DFT results

Compound; Symmetry; System; Functional; Remark; Result; expt.
ordered W0.5Mo0.5SSe; P3m1, #156; Cl(Se) (site 1 of 4), 25% Cl doping; LDA; -; calculated highest occupied to lowest unoccupied eigenvalue gap 0.000 eV; -
L21 LuAu2In; -; neutral Lu(Au), calculated in a cell of 32 atoms; PBE; -; "mean outward relaxation of the nearest neighbours around the defect 0.169 Å; largest displacement of a host atom 0.248 Å"; -
ordered Sr0.5Ca0.5TiO3; I-42m, #121; (100)-oriented surface, film thickness 10.8 Å; MACE-MPA-0 (machine-learned potential); -; surface energy σ 0.84 J/m²; -
GeSi7; I-42m; neutral Si vacancy (site 3 of 3), 32-atom cell, Ge-rich; r2SCAN; -; formation energy 3.81 eV; -
SnSi2; C2/m; As substituting for Sn (next to 1 Si and 3 Sn), 25% As; PBE; -; density of states within about 0.4 eV of the Fermi energy 0.259 states/eV per atom; -
indium gallium aluminum phosphide (InGaAlP3); P3m1, #156; (11-20)-oriented surface, film thickness 4.0 Å; PET-OMAD-S (machine-learned potential); -; surface energy σ 0.69 J/m²; -
Sr-122; I4/mmm, #139; -; PET-OMat-S (machine-learned potential); -; volume 18.4 A^3/atom; volume = 19.04 Å³/atom (diffraction)
Hg1 Mg2 Se1 Te2; Imm2, #44; (100)-oriented surface, film thickness 6.7 Å; PBEsol; -; ionization potential (IP) 5.41 eV; -
La-Ag compound LaAg2; Imma, #74; (110)-oriented surface, film thickness 6.0 Å; r²SCAN+SOC; doubtful: it includes the strain energy of another functional's geometry; surface energy σ 1.03 J/m²; -
Ag-In compound Ag3In; P-3m1, #164; (10-10)-oriented surface, film thickness 7.8 Å; LDA; -; surface energy σ 0.84 J/m²; -
Cu4 O1 S1; P-43m, #215; (110)-oriented surface, film thickness 6.4 Å; PBEsol; -; surface energy σ 0.66 J/m²; -
luzonite-type InGa3P4; P-43m; -; PBE; -; "ρ 4.193 g cm⁻³; mean nearest-neighbour (NN) spacing 2.418 Å; lattice parameter a 5.618 Å; average distance between In and its 4 nearest neighbours 2.530 Å; average distance between Ga and its 4 nearest neighbours 2.402 Å"; -
indium aluminum nitride (In5AlN6); P-4m2, #115; C(N) (site 3 of 3), 16.7% C doping; PBEsol; -; "lattice parameter a 3.437 Å; c 15.08 Å; mean dopant-site bond length (CN = 4) 2.131 Å; volume change per atom 2.051 %"; -
6R-tantalum disulfide; -; two-dimensional (2D) nanosheet, 1 layer thick; PBE+D3(BJ); -; cleavage energy 0.55 J/m²; -
barium strontium ruthenium oxide (BaSrRuO4); I4mm, #107; (100)-oriented surface, film thickness 9.7 Å; PW91; doubtful: it includes the strain energy of another functional's geometry; surface energy σ 1.01 J/m²; -
potassium sodium vanadium fluoride (KNaVF6); F-43m, #216; Fe(V), sublattice concentration 1/4; PBEsol; -; "total magnetization of the cell 7.001 μB; highest spin magnetic moment among all atomic sites 4.142 μB"; -